In experiments on IrGe (Pnma), the volume is 15.37 Å³/atom (diffraction). According to r2SCAN, cubic IrGe (space group P213) has an atomic volume of 14.6 Å^3/atom.

At the r2SCAN level, cubic Bi5Se8 (space group F-43m) shows an atomic volume of 33.8 Å^3/atom.

At the MACE-MPA-0 (machine-learned potential) level, orthorhombic Ba3Mg6Pt3AgAu2 (space group Fmm2) shows an atomic volume of 24.7 Å^3/atom.

According to PBEsol, monoclinic Pd2CuSn4 (space group C2/m) has an atomic volume of 20.4 Å^3/atom.

At the r2SCAN level, monoclinic Ti2VNb2Cr2 (space group C2/m) shows an atomic volume of 15.0 Å^3/atom.

At the r2SCAN+SOC level, monoclinic TiPt3Ag2 (space group P2/m) shows an atomic volume of 15.7 Å^3/atom.

At the HSE06 level, NaCl-type MgSe shows an atomic volume of 20.4 Å^3/atom.

According to SevenNet-0 (machine-learned potential), orthorhombic MgZnCd2O4 (space group Pmmm) has an atomic volume of 12.1 Å^3/atom.

At the rVV10 level, monoclinic NbW2Se6 (space group Cm) shows an atomic volume of 21.7 Å^3/atom.

At the MACE-MPA-0 (machine-learned potential) level, orthorhombic PbSbO2I (space group Cmcm) shows an atomic volume of 22.8 Å^3/atom.

At the PBEsol level, rhombohedral La2PtPd (space group R-3m) shows an atomic volume of 26.1 Å^3/atom.

At the PBEsol level, SrCuSb (space group P63/mmc) shows an atomic volume of 25.1 Å^3/atom.